First-principles data

- tetragonal CuSr<sub>2</sub>TeO<sub>6</sub> (I4/m, tetragonal): r²SCAN mean atomic volume 12.6 Å³ per atom [measured: volume 12.49 Å³/atom (diffraction)]
- ThFe2Co3 (Cmmm): r²SCAN largest site-resolved magnetic moment 2.76 μ_B, magnetisation μ$_{0M}$ 1.18 T, unsigned degree of spin polarisation at E$_{F}$ 61 %, FM stabilisation energy against the most favourable competing order 62 meV per magnetic atom
- CuHf$_{4}$Si$_{4}$ (C2/m): r2SCAN+rVV10 mean atomic volume 16.2 Å³ per atom [measured: volume 16.43 Å³/atom (296 K, diffraction)]
- (11$\bar{1}$)-oriented HgO$_{32}$Pb$_{7}$Ti$_{12}$ surface (Cm): r2SCAN+rVV10 specific surface energy 0.89 J/m^2
- (331)-oriented Cr$_{2}$Ru surface (Fd$\bar{3}$m): r²SCAN specific surface energy 2.64 J/m^2
- N$_{2}$O$_{3}$Zr$_{3}$ (Cmcm): r2SCAN+rVV10 shear modulus G 74 GPa, elastic modulus 196 GPa
- As$_{2}$Ge$_{5}$Te$_{8}$ (P$\bar{3}$m1): r2SCAN+rVV10 mass per unit volume 6.30 g cm⁻³, energy relative to the most stable decomposition products 36 meV per atom, energy of cohesion 3.09 eV per atom [measured: density 6.31 g/cm³ (trigonal, X-ray density)]
- NaHSO$_{4}$·H$_{2}$O (Cc): r2SCAN+rVV10 bulk modulus B$_{0}$ 32 GPa
- ErInNi (P$\bar{6}$2m): r2SCAN+rVV10 shear modulus G 36 GPa, elastic modulus 96 GPa
- BiO(NO$_{3}$) (bismuthyl nitrate) (Aem2): r2SCAN+rVV10 shear modulus G 22 GPa, elastic modulus 57 GPa
- (112)-oriented BaO$_{5}$SiSr$_{2}$ surface (I4/mcm): r²SCAN E$_{vac}$ − E$_{VBM}$ 2.63 eV
- V3W2O12 (Pbcn): r2SCAN+U net magnetization 0.18 μ_B/atom
- (100)-oriented anti-Ruddlesden-Popper Ba$_{4}$Bi$_{2}$O surface, atoms: as cut: r2SCAN+rVV10 depth of the valence band maximum below the vacuum level in semilocal DFT 3.34 eV, electron affinity (semilocal DFT) 2.49 eV
- BaCF$_{2}$O$_{3}$Zn (P6$_{3}$/m): an estimate of Ce³⁺'s light (r2SCAN+U ΔSCF and a learned potential's force constants, scaled to measurement) estimated E$_{em}$ (Ce³⁺, 5d→4f) 4.42 eV
- LaIn3 (Pm-3m), (111) surface: r²SCAN r2SCAN molecular adsorption energy of H$_{2}$ -0.17 eV
- C$_{2}$NbPb$_{2}$Ti$_{3}$ (P3m1): r²SCAN ΔH$_{f}$ -0.60 eV per atom
- AcC$_{2}$Co (Amm2): r²SCAN mean atomic volume 14.6 Å³ per atom
- (010)-oriented Ba$_{8}$Ca$_{8}$CrF$_{56}$Mo$_{7}$ surface (P1): r2SCAN+U specific surface energy 0.57 J/m^2
- (100)-oriented MnPdTe$_{4}$ surface (C2/m): RPBE (remark: on (100), next to Te) RPBE energy barrier for dissociative chemisorption of O$_{2}$(g) 0.74 eV, RPBE energy of the O$_{2}$ dissociation transition state relative to the gas-phase molecule and clean surface 0.74 eV, RPBE energy of O$_{2}$ fragments coadsorbed on neighboring sites -0.30 eV
- CLa$_{5}$Pb$_{3}$ (P6$_{3}$/mcm): r²SCAN mass per unit volume 7.86 g cm⁻³, energy relative to the most stable decomposition products 37 meV per atom, energy of cohesion 4.67 eV per atom, DOS at E$_{F}$ 0.74 per eV per atom
- RuPt2 (Immm): r²SCAN largest site-resolved magnetic moment 1.07 μ_B, magnetisation μ$_{0M}$ 0.38 T, unsigned degree of spin polarisation at E$_{F}$ 44 %, FM stabilisation energy against the most favourable competing order 24 meV per magnetic atom
- (110)-oriented Ge$_{7}$Rh$_{3}$ surface (Im$\bar{3}$m): r²SCAN specific surface energy 1.00 J/m^2
- GeO$_{32}$Si$_{7}$Zr$_{8}$ (I$\bar{4}$): PBE0 ΔH$_{f}$ -3.15 eV per atom
- (110)-oriented CsCl-type LaMg surface: r²SCAN specific surface energy 0.83 J/m^2